When SbTeI in C2/m is calculated with DFT (PBE), the theoretical Eg^dir is 1.09 eV. We ran DFT (r2SCAN) on TmMn4Ge2 in No. 136 and found that its calculated density is 7.63 g/cm^3 and its electronic density of states at the Fermi level N(EF) is 0.487 per eV per atom. When La2CrO6 in C2/c is calculated with hybrid DFT (HSE06), the theoretical Eg^dir is 3.31 eV. Measurements on it find a band gap of 2.39 eV (powder, diffuse reflectance absorption edge). When ZrS2Br2 in No. 12 is calculated with r2SCAN+rVV10, the net spin moment is 0.00 μ_B/atom. When Sr4Hf3O10 in No. 139 is calculated with hybrid DFT (HSE06), the theoretical Eg^dir is 5.53 eV. We ran DFT (r2SCAN) on LuNi4BeSb in No. 216 and found that its atomic volume is 15.2 Å^3/atom. We ran DFT (r2SCAN) on Bi3O3(OH)F2 in P1 (no spin) and found that its calculated density is 7.40 g/cm^3 and its cohesion energy is 3.82 eV/atom. When PbCuF4 in No. 148 is calculated with DFT (PBE), the theoretical VBM–CBM gap is 1.01 eV. When UPd2Cd2 in No. 139 is calculated with DFT (r2SCAN), the atomic volume is 19.5 Å^3/atom. We ran PBE linear response on alpha-MnSe in No. 225 (transition: Néel) and found that its θCW (linear response) is -566 K, its magnon band width W_mag (linear-response method) is 32 meV and its magnon velocity from linear response is 16.9 km s⁻¹. As measured, it has a Curie-Weiss temperature of -361 K (α, magnetic susceptibility). We ran DFT (PBE) on CsCr2NS2 in No. 25 and found that its ΔEf is -0.74 eV/atom. When Cs2MgHgF6 in No. 225 is calculated with DFT (r2SCAN), the calculated density is 6.04 g/cm^3, the energy relative to competing phases is 1 meV per atom and the cohesion energy is 3.74 eV/atom. When NaIO4 in P2/c is calculated with DFT (r2SCAN), the calculated density is 4.52 g/cm^3, the energy relative to competing phases is 109 meV per atom and the cohesion energy is 2.97 eV/atom. When NaIO4 (tetragonal, I41/a) is measured, the density is 4174 kg/m³ (298 K). When Tl2PtS2 in No. 62 is calculated with r2SCAN+rVV10, the net spin moment is 0.00 μ_B/atom. When Sc2AlSi2 in No. 71 is calculated with DFT (r2SCAN), the atomic volume is 17.5 Å^3/atom. When MgZn3Te4 in No. 121 is calculated with DD-r2SCANH with spin-orbit coupling, the offset of the lowest direct gap above the band gap computed with DD-r²SCANH is 0.00 eV.